[r2SCAN+D3(BJ)] Hf3ZrSe3Te5 (P3m1): a-axis lattice constant = 3.891 Å, unit cell dimension c = 26.26 Å, calculated density = 7.242 g/cm^3, average nearest-neighbour interatomic distance = 2.777 Å, shortest bond length from Te to its first coordination sphere = 2.862 Å, distance from Te to its farthest first-shell neighbor = 2.912 Å
[r²SCAN] Pd3Si4 (R-3m): N(E) within ~0.2 eV of E_F = 0.311 states/eV per atom
[GGA-PBEsol] ZnAsP (C2), in the unit cell of HgAsP: average nearest-neighbour interatomic distance = 2.486 Å, average distance from the Zn site to its 7 nearest neighbors = 2.995 Å
[DFT-LDA] ferrous oxide (FeO) (P63mc), in the unit cell of CoO: N(E) within ~0.2 eV of E_F = 1.197 states/eV per atom, average band velocity magnitude at E_F = 1.787 10⁵ m/s, DOS spin polarization near E_F = -36.78 %, max. atomic spin moment m_s = 1.805 μB [observed: FeO (Fm-3m): ordered moment = 4.03 μB (for Fe, for the composition Fe₀.₉₉O, at 8 K, by neutron diffraction, on a powder)]
[HSE] K3RbCl8F4 (I4/mmm): a-axis lattice constant = 7.680 Å, unit cell dimension c = 14.08 Å, calculated density = 2.249 g/cm^3, average nearest-neighbour interatomic distance = 2.312 Å
[PET-OMat-S (machine-learned potential)] CaLaPd2As2 (P-3m1): ΔH_f = -1.1 eV per atom
[r²SCAN] LuCuSn2 (P4/nmm): average volume per atom = 21 Å^3/atom
[r2SCAN+SOC] IrSb (Fm-3m): average volume per atom = 20 Å^3/atom
[GGA-PBEsol] KCaHgSb (P-43m) (remark: without LO-TO splitting): highest optical phonon frequency at Γ = 204 cm⁻¹
[r²SCAN] Ag2CuAl3 (P3m1): average volume per atom = 16 Å^3/atom
[GGA-PBEsol] MgCdSe2 (Amm2): median of the optical transition energies = 5.269 eV
[PET-OMat-S (machine-learned potential)] CoPd (Pmma), at 20 GPa: VRH shear modulus G = 113.4 GPa, E_VRH = 308.5 GPa, polycrystalline Poisson's ratio ν (Hill average) = 0.360, longitudinal wave speed c_L in a polycrystal = 6.714 km s⁻¹, v_t (polycrystal) = 3.136 km s⁻¹, θ_D^el = 460.4 K
[r²SCAN] PtNiCu3Al5 (Cm): average volume per atom = 14 Å^3/atom
[N12] In3GaAs2Sb2 (Amm2), -1% biaxial strain in the (010) plane: energy relative to the unstrained structure = 1.971 meV atom⁻¹, ⟨σ_∥⟩ (tension positive) = -1.000 GPa
[OFR2] CdPbPSb (I212121) (remark: doubtful: it includes the strain energy of another functional's geometry): ΔH_f = 0.1 eV per atom
[GGA-PBEsol] In3Ga2As5 (C2), -1.2% equibiaxial strain in (100): energy relative to the unstrained structure = 2.473 meV atom⁻¹, ⟨σ_∥⟩ (tension positive) = -1.201 GPa
[r²SCAN] Gd2Au2In (P4/mbm): average volume per atom = 24 Å^3/atom
[DFT-LDA] Cu3Bi (I4/mmm): ΔH_f = 0.3 eV per atom
[MACE-MPA-0 (machine-learned potential)] Na2UO4 (Cmmm): lowest q = 0 optical phonon frequency ν_opt (minus sign if imaginary) = 65.30 cm⁻¹
[r²SCAN] In2AlSb3 (Cmcm) (remark: doubtful: it includes the strain energy of another functional's geometry): ΔH_f = 0.0 eV per atom
[r²SCAN] Mg2Co2Pb (P4/mbm) (remark: doubtful): average volume per atom = 18 Å^3/atom
[HSE] NbRh3 (P63/mmc): ΔH_f = -0.7 eV per atom
[GGA-PBEsol] In3As2Sb (P-3m1), -2.4% strain applied along the [0001] axis: calculated electronic band gap = 0.0 eV
[GGA-PBEsol] MgNbRh2 (Fm-3m): N(E) within ~0.2 eV of E_F = 0.805 states/eV per atom, average band velocity magnitude at E_F = 2.781 10⁵ m/s, single-crystal elastic constant C11 = 182.1 GPa, single-crystal elastic constant C12 = 199.0 GPa, single-crystal elastic constant C44 = 82.26 GPa
[PET-OMat-S (machine-learned potential)] Sr2Ir4InGe3 (P-4m2): bulk modulus = 114 GPa
[GFN1-xTB (tight binding)] Pb5HgSeTe5 (P3m1) (remark: without LO-TO splitting): highest optical phonon frequency at Γ = 180 cm⁻¹
[HSE] TaWCo6 (Pmm2): calculated electronic band gap = 0.0 eV
[GGA-PBEsol] Co2Cu4AgTi (Pmm2): ΔH_f = 0.1 eV per atom
[rMS-RPBEl] Pd4Ag5 (Immm): calculated electronic band gap = 0.0 eV
[r2SCAN+D3(BJ)-ATM] TiZnAl (P63/mmc) (remark: doubtful): N(E) within ~0.2 eV of E_F = 0.473 states/eV per atom
[GGA-PBEsol] Mg2Al (P21/m): ΔH_f = 0.0 eV per atom
[HISS] C12H10N2Te2 (P1), at 1.5 GPa: calculated min. direct gap = 2.625 eV